Computed values

orthorhombic platinum monogermanide by DFT-r2SCAN => theoretical density 13.54 g/cc, energy above the lowest-energy combination of other phases -32 meV per atom, cohesive energy E_c 5.25 eV per atom, DOS at the Fermi level 0.24 per eV per atom
CsTlCrGeBr6 (I4/m, no. 87) by r2SCAN+rVV10 => cell volume per atom 30.9 Å^3/atom
alumina (Cmc21, no. 36) by DFT-r2SCAN => heat of formation -3.21 eV per atom; vs lab value: Al2O3 (phase not stated): formation enthalpy = -1676 kJ/mol (298.15 K)
NaCl-type calcium telluride, spin-paired calculation by DFT-r2SCAN => cell volume per atom 32.5 Å^3/atom; vs lab value: CaTe (Fm-3m): volume = 31.93 Å³/atom (diffraction)
BaNiTeO6 (P312, no. 149) by r2SCAN+U => B_0 106 GPa
PrNiSb (F-43m) by DFT-r2SCAN => theoretical density 7.66 g/cc, energy above the lowest-energy combination of other phases 57 meV per atom
Cs2BaTe2 (Ibam, no. 72) by r2SCAN+rVV10 => heat of formation -1.45 eV per atom
molybdenum trioxide (R-3c, no. 167) by DFT-r2SCAN => heat of formation -1.96 eV per atom; vs lab value: MoO3 (orthorhombic MoO3 type, Pnma): formation enthalpy = -180.3 kcal/mol (298 K)
GaAl3O6 (P-3m1, no. 164) by DFT-r2SCAN => heat of formation -2.73 eV per atom
SrPt3Se4 (Pm-3n, no. 223) by r2SCAN+rVV10 => cell volume per atom 21.4 Å^3/atom
ScHf4CoPd14 (P4/m, no. 83) by DFT-PBEsol (remark: the magnetic order is undecided) => magnetic moment per atom 0.03 μB/atom
CuInAlTe4 (P21) by r2SCAN+rVV10 => cell volume per atom 30.9 Å^3/atom
HfSi2N4 (C2/c, no. 15) by DFT-r2SCAN => theoretical smallest direct band-gap energy E_g,dir 2.80 eV
Sn3O5Te (Pca21, no. 29) by r2SCAN+rVV10 => magnetic moment per atom 0.00 μB/atom
NaLaMgWO6 (Pc, no. 7) by DFT-r2SCAN => magnetic moment per atom 0.00 μB/atom
CuGa3O6 (P2/m, no. 10) by DFT-r2SCAN (remark: the magnetic order is undecided) => magnetic moment per atom 0.06 μB/atom
Ba3Ni3As4 (C2/m), no spin by DFT-r2SCAN => theoretical density 5.99 g/cc, cohesive energy E_c 4.00 eV per atom, DOS at the Fermi level 0.595 per eV per atom
Ca2ThTe4 (Cmmm, no. 65) by DFT-r2SCAN => magnetic moment per atom 0.00 μB/atom
Ca3Co3Fe2O12 (Pm, no. 6) by r2SCAN+U => max. atomic moment 3.32 μ_B, μ_0M_s 0.74 T, magnitude of the spin polarization at the Fermi level 91 %, E(lowest non-FM order) − E(FM) 7 meV per magnetic atom
ScTiSbO6 (P6322) by r2SCAN+rVV10 => magnetic moment per atom 0.00 μB/atom
Ac2CoN2 (I4/mmm, no. 139) by DFT-PBEsol => cell volume per atom 18.4 Å^3/atom
Mg3VO4 (R-3m, no. 166) by r2SCAN+U => theoretical bandgap 2.46 eV
La2NiRuO6 (P21/c, no. 14) by DFT-r2SCAN => heat of formation -2.51 eV per atom
NiFe2O4 (Ima2) by r2SCAN+U => magnetic moment per atom 0.00 μB/atom; vs lab value: NiFe2O4 (spinel, Fd-3m): saturation moment per atom = 0.329 μB (low temperature)
arsenic monofluoride (Cmce, no. 64) by r2SCAN+rVV10 => magnetic moment per atom 0.00 μB/atom
Ni2GaAlS5 (P-3m1) by r2SCAN+rVV10 => cell volume per atom 18.1 Å^3/atom
MnIr2Ga2 (P-3m1) by DFT-r2SCAN => cell volume per atom 15.7 Å^3/atom
Nb3Fe2Co4Al3 (P-3m1, no. 164) by DFT-PBEsol => theoretical density 7.70 g/cc, energy above the lowest-energy combination of other phases 16 meV per atom, DOS at the Fermi level 0.43 per eV per atom
CBi (P21/c, no. 14) by r2SCAN+rVV10 => heat of formation 0.03 eV per atom
Rb6Cu4Pd5S12 (C2/m, no. 12) by r2SCAN+rVV10 => theoretical density 4.38 g/cc, energy above the lowest-energy combination of other phases 45 meV per atom, cohesive energy E_c 3.74 eV per atom
bismuth oxide (P3221, no. 154) by DFT-r2SCAN => B_0 17 GPa; vs lab value: Bi2O3 (alpha, monoclinic, P21/c): bulk modulus = 85.4 GPa (powder, 300 K, high-pressure synchrotron XRD)
MgCoPdO3 (R3m, no. 160) by r2SCAN+U => magnetic moment per atom 0.00 μB/atom